Calculated properties

When wurtzite beryllium telluride (ISPIN = 1) is calculated with r2SCAN+rVV10, the energy of formation is -0.46 eV/atom.
When cesium strontium iodide (#63) is calculated with r2SCAN meta-GGA, the shear modulus is 6 GPa and the Young's modulus is 16 GPa.
We ran HSE06 hybrid DFT on Be$_{4}$P$_{2}$Te (#137) and found that its calculated least direct gap is 1.30 eV.
We ran r2SCAN+U on Fe$_{6}$In$_{4}$MnO$_{18}$Ti (#18) and found that its volume is 11.6 Å³/atom.
We ran r2SCAN+rVV10 on AsLaSe (#12) and found that its bulk modulus is 68 GPa.
We ran r2SCAN meta-GGA on Ti5Ge3 (P63/mcm) and found that its net moment is 0.00 μB/atom.
When Ca$_{2}$CuN$_{2}$Ni (#136) (double counting: fixed, bands: pbesol, kelvin: 600) is calculated with PBEsol+DMFT at 600 K with a fixed double counting, the magnetic ions' share of the states at the poorer edge of the gap by DMFT, taken as 0 if there is no gap or a wide band sets it is 44 %.
We ran r2SCAN+rVV10 on trigonal Se (P3121) and found that its volume is 26.9 Å³/atom. Measurements on it find a volume of 27.26 Å³/atom (diffraction).
We ran HSE06 hybrid DFT on O$_{8}$Os$_{2}$Pb$_{3}$ (#10) and found that its energy of formation is -0.91 eV/atom.
We ran r2SCAN+rVV10 on α-Bi$_{2}$Rh(100) surface and found that its work function is 4.47 eV.
We ran r2SCAN meta-GGA on beryllium monoxide (#109) and found that its density is 2.40 g/cm³, its energy above competing phases is 354 meV/atom and its cohesive energy is 5.94 eV/atom. When BeO (P63mc) is measured, the density is 3 g/cm³ (fiber) and the cohesive energy is 1172 kJ/mol (heats of formation).
We ran DFT (PBEsol) on Nb8Mn12Be3Zn (P2/m) and found that its energy of formation is -0.16 eV/atom.
We ran r2SCAN+rVV10 on Pt2GaSe5F (Pnma) and found that its net moment is 0.00 μB/atom.
When Pd$_{3}$Tl (#194) is calculated with r2SCAN meta-GGA, the shear modulus is 36 GPa and the Young's modulus is 100 GPa.
When Ba$_{3}$RhSe$_{5}$ (#4) is calculated with r2SCAN meta-GGA, the largest atomic moment is 0.05 μB, the magnetisation is 0.00 T and the size of the spin polarisation at Fermi level is 3 %.
We ran r2SCAN meta-GGA on MoRh$_{7}$ (#187) and found that its energy of formation is -0.09 eV/atom.